HSE06 hybrid DFT gives ZrTi3O8 (space group P2/c) a theoretical smallest direct band-gap energy Eg,dir of 4.73 eV, a theoretical E_gap with SO coupling of 4.64 eV, a mass per unit volume of 4.83 g/cc and an E_hull (compound itself excluded from the hull) of 20 meV atom⁻¹. r2SCAN meta-GGA predicts that Fe7Ga4Al20 (space group Pm-3, No. 200) has a theoretical smallest direct band-gap energy Eg,dir of 0.62 eV. HSE06+D3 gives CsAgCdTe2 (space group Pnma, No. 62) a theoretical smallest direct band-gap energy Eg,dir of 1.33 eV, a theoretical E_gap with SO coupling of 1.17 eV, a mass per unit volume of 6.45 g/cc and an E_hull (compound itself excluded from the hull) of 33 meV atom⁻¹. HSE06+D3 predicts that WMoSe2S2 (space group P-3m1, No. 164) has a theoretical smallest direct band-gap energy Eg,dir of 1.68 eV, a mass per unit volume of 7.82 g/cc and an E_hull (compound itself excluded from the hull) of 10 meV atom⁻¹. Experiment gives WMoSe2S2 (alloy, P63/mmc) an optical gap of 1.74 eV (nanostructure, UV-Vis absorbance). HSE06 hybrid DFT gives CdIn2GeP4 (space group I-42m, No. 121) a theoretical smallest direct band-gap energy Eg,dir of 1.52 eV and a mass per unit volume of 4.64 g/cc. HSE06 hybrid DFT gives Cu2BeGeSe4 (space group I-42m, No. 121) a theoretical smallest direct band-gap energy Eg,dir of 0.78 eV and a theoretical E_gap with SO coupling of 0.63 eV. HSE06 hybrid DFT predicts that HfSnSe3 (space group Pnma, No. 62) has a theoretical smallest direct band-gap energy Eg,dir of 1.35 eV. HSE06 hybrid DFT gives sternbergite (AgFe2S3) a theoretical smallest direct band-gap energy Eg,dir of 2.21 eV. HSE06 hybrid DFT gives Lu2ZrS5 (space group C2/c, No. 15) a theoretical smallest direct band-gap energy Eg,dir of 2.53 eV. r2SCAN+rVV10 gives ScSbO3 (space group R3m) a theoretical smallest direct band-gap energy Eg,dir of 3.92 eV. HSE06 hybrid DFT predicts that Sn17Te7S24Cl20 (space group P1, No. 1) has a theoretical smallest direct band-gap energy Eg,dir of 0.21 eV. HSE06 hybrid DFT gives Zn2CoGa3O8 (space group R-3m, No. 166) a theoretical smallest direct band-gap energy Eg,dir of 4.45 eV and a theoretical E_gap with SO coupling of 4.15 eV. HSE06 hybrid DFT gives Th3Ni3Sb4 (space group I-43d) a theoretical smallest direct band-gap energy Eg,dir of 1.19 eV and a theoretical E_gap with SO coupling of 0.90 eV. HSE06 hybrid DFT predicts that Cd2InTaN4 (space group I-4, No. 82) has a theoretical smallest direct band-gap energy Eg,dir of 2.81 eV, a theoretical E_gap with SO coupling of 1.95 eV, a mass per unit volume of 7.82 g/cc and an E_hull (compound itself excluded from the hull) of 185 meV atom⁻¹. HSE06 hybrid DFT gives ordered Ga0.25Al0.75Se (space group P3m1, No. 156) a theoretical smallest direct band-gap energy Eg,dir of 3.01 eV, a theoretical E_gap with SO coupling of 2.35 eV, a mass per unit volume of 3.50 g/cc and an E_hull (compound itself excluded from the hull) of 27 meV atom⁻¹. HSE06 hybrid DFT gives BiGeTe3 (space group R-3, No. 148) a theoretical smallest direct band-gap energy Eg,dir of 0.83 eV.